Simulation summary

DFT (PBE) predicts that VO(OH) (Cmc21) has a formation energy from the elements of -1.78 eV per atom.

r2SCAN+rVV10 with independent particles and HSE06's gap, where absorption reaches 1 per μm predicts that orthorhombic PtK2P2 (Cmcm) (gap: HSE06, wavelength: 589, thickness: 500) (remark: by direct transitions alone, 0.19 eV above the indirect gap) has an optical absorption edge taken at α = 1 μm⁻¹ of 1.36 eV.

r2SCAN meta-GGA gives tetragonal FeMnLi2O4 (I-4m2) a formation energy from the elements of -2.05 eV per atom.

r2SCAN meta-GGA gives trigonal ScCu3S3 (P-31m) a ρ of 4.86 g cm⁻³, an energy above the lowest-energy combination of other phases of 14 meV per atom and an E_coh of 4.45 eV per atom.

r2SCAN+rVV10 gives TlAu3Se2 (P21/m) a calculated band-gap energy of 0.91 eV.

r2SCAN meta-GGA gives rhombohedral Mn2SeS (R3m) a cell volume per atom of 23.0 Å³/atom.

PBEsol+DMFT at 600 K with no U on the anions gives monoclinic NiLi2F5 (C2/m) (double counting: following, kelvin: 600) a minimum of the magnetic-ion character at the VBM and at the CBM (DMFT, 0 if gapless or if the gap is set by a wide band) of 0.0 %.

r2SCAN meta-GGA gives tetragonal CaC2 (I4/mmm) a cell volume per atom of 15.9 Å³/atom. In the lab, CaC2 (P-1) shows a volume of 16.32 Å³/atom (diffraction).

r2SCAN+rVV10 predicts that AlHSe (C2/c) has a cell volume per atom of 15.1 Å³/atom.

r2SCAN meta-GGA predicts that orthorhombic Mn4MgGeAs2 (Aem2) has a formation energy from the elements of -0.36 eV per atom.

r2SCAN+rVV10 predicts that orthorhombic AuCsSe (Cmcm) has a formation energy from the elements of -0.86 eV per atom.

DD-r2SCANH with spin-orbit coupling gives monoclinic GaSrBO4 (Cc) a calculated band-gap energy of 7.41 eV.

r2SCAN meta-GGA gives Co9P (R32) a ρ of 8.62 g cm⁻³, an energy above the lowest-energy combination of other phases of 120 meV per atom, an E_coh of 4.61 eV per atom and a N(E_F) of 0.87 per eV per atom.

r2SCAN+U gives triclinic FeMg4O5 (P-1) a net magnetization of 0.00 μB/atom.

r2SCAN meta-GGA gives orthorhombic VMnMgTe3 (Amm2) a net magnetization of 0.00 μB/atom.

r2SCAN+rVV10 predicts that tetragonal WRb2Cl6 (I4/mmm) has a max. atomic moment of 1.16 Bohr magnetons and a saturation magnetization of 0.00 T.

r2SCAN+rVV10 gives orthorhombic Ni6Rb3S8 (Amm2) a cell volume per atom of 22.6 Å³/atom.

r2SCAN meta-GGA gives cubic ThTl2Cl6 (Fm-3m) a cell volume per atom of 31.6 Å³/atom.

r2SCAN meta-GGA gives K15Gd2Bi3 (P-3m1) a max. atomic moment of 7.07 Bohr magnetons, a saturation magnetization of 0.13 T and a magnitude of the spin polarization at the Fermi level of 1 %.

HSE06 hybrid DFT gives orthorhombic Sn2MgCaSr2 (Pmc21) a calculated band-gap energy of 0.37 eV.

DFT (PBE) predicts that NpCo2Si2 (I4/mmm) has a max. atomic moment of 3.25 Bohr magnetons, a saturation magnetization of 0.00 T, a magnitude of the spin polarization at the Fermi level of 0.0 % and an energy of the lowest non-ferromagnetic order relative to the ferromagnetic state of -11 meV per magnetic atom.

r2SCAN meta-GGA predicts that U3N5 (R-3m) has a formation energy from the elements of -1.61 eV per atom.

r2SCAN+U gives alpha-Fe2O3 an energy of the lowest non-altermagnetic order relative to the lowest altermagnetic order of 82.8 meV per magnetic atom, an average altermagnetic spin splitting of 0.070 eV and a maximum altermagnetic spin splitting of 0.42 eV.

r2SCAN meta-GGA gives Ba2HfSnO6 (Fm-3m) a ρ of 7.75 g cm⁻³, an energy above the lowest-energy combination of other phases of -8 meV per atom and an E_coh of 6.15 eV per atom.

r2SCAN meta-GGA gives monoclinic SnNi4Ge3 (Pm) a G of 57 GPa and a modulus of elasticity in tension of 150 GPa.

r2SCAN+rVV10 gives tetragonal V2RbAs2 (I4/mmm) a max. atomic moment of 1.30 Bohr magnetons, a saturation magnetization of 0.00 T, a magnitude of the spin polarization at the Fermi level of 0.0 % and an energy of the lowest non-ferromagnetic order relative to the ferromagnetic state of -64.1 meV per magnetic atom.

r2SCAN meta-GGA predicts that monoclinic InMnAgTe3 (Cm) has a formation energy from the elements of -0.43 eV per atom.

r2SCAN+D4 predicts that tetragonal SbCl3F2 (I4) has a net magnetization of 0.00 μB/atom.

r2SCAN+rVV10 gives tetragonal RuAgF6 (P42/mcm) a cell volume per atom of 13.4 Å³/atom.

r2SCAN meta-GGA predicts that cubic InRh2Sc (Fm-3m) has a calculated band-gap energy of 0.00 eV.

DFT (PBE) predicts that KCu2TaS4 (Ama2) has a calculated band-gap energy of 2.02 eV.

r2SCAN with independent particles and r2SCAN's gap gives tetragonal CrLaO4 (I41/amd) (gap: own, wavelength: 589, thickness: 500) an electronic contribution to the relative permittivity at the independent-particle level of 5.24.